Computed values

Al<sub>3</sub>As<sub>2</sub>Sb (P3m1) / SCAN / polycrystalline transverse sound velocity 3.187 km/s / θ<sub>D</sub> from the mean sound velocity 360.9 K
antiperovskite Ca3SnO (Pm-3m) / HSEsol / theoretical bandgap energy 0.4 eV
wurtzite AlAs / LDA / a-axis lattice constant 3.982 Å / length of lattice vector c 6.547 Å / theoretical density 3.764 g/cm3 / average distance from each atom to its closest neighbor 2.442 Å / shortest Al–neighbor distance in the first coordination shell 2.442 Å / longest Al bond length in the first coordination shell 2.451 Å [observed: AlAs (cubic, F-43m): density 3.76 g/cm³ (300 K)]
MgAl<sub>2</sub>CGe (P3m1), uniaxial strain ε = -1.2% along [0001] / r²SCAN / mean atomic volume 15 Å3/atom
ordered PbSn<sub>2</sub>S<sub>1.5</sub>Se<sub>1.5</sub> (P2/m) / r²SCAN (remark: doubtful: it includes the strain energy of another functional's geometry) / enthalpy of formation -0.5 eV atom⁻¹
SnPtS<sub>2</sub>Se<sub>2</sub> (P2/m) / rev-vdW-DF2 / mean atomic volume 23 Å3/atom
RuO<sub>2</sub> (P4<sub>2</sub>/mnm), uniaxial strain ε = +1% along [001] / r²SCAN / DOS within ~0.2 eV of E<sub>F</sub> 0.468 states/eV per atom / E<sub>strain</sub> 1.378 meV per atom / uniaxial stress σ (positive in tension) 4.385 GPa
Cr<sub>3</sub>TaCN<sub>3</sub> (P3m1), +1.6% uniaxial deformation along [0001], cell otherwise fixed / LDA / DOS within ~0.2 eV of E<sub>F</sub> 0.427 states/eV per atom
Mg<sub>3</sub>WO<sub>6</sub> (R-3) / r²SCAN (remark: doubtful) / electron effective mass m* 2.15 m₀
Rb2Pd3Se4 (Fddd) / GGA-PBE / a-axis lattice constant 6.473 Å / unit-cell parameter b 11.34 Å / length of lattice vector c 28.14 Å / theoretical density 5.187 g/cm3 / average distance from each atom to its closest neighbor 2.765 Å [observed: a = 11.076 Å (Guinier X-ray powder diffraction, on the paper's own axes)]
ErCoIn<sub>4</sub> (Pmma) / GGA-PBE (remark: 4f levels left out) / theoretical gap between occupied and unoccupied bands at the sampled k-points (may overestimate the band gap, reported as 0 below 0.1 eV) 0.00 eV
Ga<sub>3</sub>P<sub>2</sub>Sb (P3m1) / GGA-PBE / mean atomic volume 24 Å3/atom
Ge<sub>13</sub>Si (R3m) / GGA-PBEsol (remark: doubtful: the gap is so narrow that the bands may be crossed or inverted) / theoretical bandgap energy 0.1 eV
ordered Hg<sub>0.5</sub>Zn<sub>0.5</sub>Se<sub>0.5</sub>Te<sub>0.5</sub> (P2), -3% biaxial strain parallel to (001) / GGA-PBEsol / a-axis lattice constant 7.105 Å / unit-cell parameter b 4.154 Å / length of lattice vector c 9.895 Å / theoretical density 8.060 g/cm3 / average distance from each atom to its closest neighbor 2.540 Å / shortest Zn–neighbor distance in the first coordination shell 2.400 Å
ordered FeS<sub>0.25</sub>Te<sub>0.75</sub> (I4mm) / LDA / net magnetic moment μ 0.9 μ_B/atom
c-HfO<sub>2</sub> / GGA-PBEsol / enthalpy of formation -3.6 eV atom⁻¹ [observed: HfO2 (monoclinic, P21/c): formation enthalpy -1113 kJ/mol (298 K)]
ZrBr<sub>4</sub> (P2/c), +1.5% biaxial strain parallel to (001) / LDA (remark: doubtful) / electron effective mass m* 2.20 m₀
BaV<sub>4</sub>Ag<sub>3</sub>O<sub>12</sub> (Im-3) / PBE+U / a-axis lattice constant 7.671 Å
PdPb<sub>2</sub> (I4/mcm), at p = 1 GPa / GGA-PBEsol / mean atomic volume 23 Å3/atom [observed: PdPb2 (I4/mcm) at ambient pressure: volume 22.95 Å³/atom (diffraction)]
InGaN2 (R3m) / GGA-PBE / a-axis lattice constant 3.394 Å / length of lattice vector c 16.73 Å / theoretical density 6.343 g/cm3 / average distance from each atom to its closest neighbor 2.017 Å / shortest Ga–neighbor distance in the first coordination shell 1.942 Å / longest Ga bond length in the first coordination shell 2.051 Å
rhombohedral BiAlO<sub>3</sub> (R3c), applied [0001]–[1-100] shear of +5.4% / GGA-PBE / average distance from each atom to its closest neighbor 1.968 Å / shortest O–neighbor distance in the first coordination shell 1.883 Å / longest O bond length in the first coordination shell 2.093 Å
cubic perovskite CaRuO<sub>3</sub> / PET-OMat-S (machine-learned potential) / mean atomic volume 12 Å3/atom [observed: CaRuO3 (Pnma): volume 11.29 Å³/atom (diffraction)]
rocksalt TaC / r²SCAN / mean atomic volume 11 Å3/atom [observed: volume 11.04 Å³/atom (diffraction)]
WSn4S10 (P-3m1) / rVV10 / DOS within ~0.4 eV of E<sub>F</sub> 0.192 states/eV per atom
CaMgTa<sub>2</sub>N<sub>4</sub> (I-4m2) / PW91 / DOS within ~0.2 eV of E<sub>F</sub> 0.283 states/eV per atom
marcasite-type RuSb<sub>2</sub> (Pnnm), +1.5% biaxial strain parallel to (100) / GGA-PBE (remark: without LO-TO splitting) / highest phonon wavenumber at q = 0 (without LO–TO splitting) 227 cm⁻¹
Nb2O5 (Pmmn) / r²SCAN / mean atomic volume 14 Å3/atom [observed: Nb2O5 (C2/c): volume 11.91 Å³/atom (diffraction)]
Zn<sub>2</sub>AsI (R3m) / HSE06+D3(BJ) / theoretical minimum direct band gap 1.184 eV
CeNO<sub>4</sub> (Cmcm), uniaxial strain ε = -3% along [100] / GGA-PBE (remark: doubtful) / DOS within ~0.4 eV of E<sub>F</sub> 0.761 states/eV per atom / near-E<sub>F</sub> spin polarization 83.22 %
ScCo<sub>3</sub>B<sub>2</sub> (P6/mmm), +0.75% biaxial strain parallel to (11-20) / PET-MAD-S 1.6 (machine-learned potential) / mean atomic volume 10 Å3/atom [observed: unstrained ScCo3B2 (P6/mmm): volume 10.23 Å³/atom (diffraction)]
CrGe<sub>2</sub>Se<sub>3</sub> (Immm) / optB88-vdW / net magnetic moment μ 0.7 μ_B/atom
Nb2S5 (Pbam), at 7.5 GPa / PW91 (remark: doubtful: it includes the strain energy of another functional's geometry) / relative enthalpy ΔH vs. the I4/mmm polymorph -541.2 meV per atom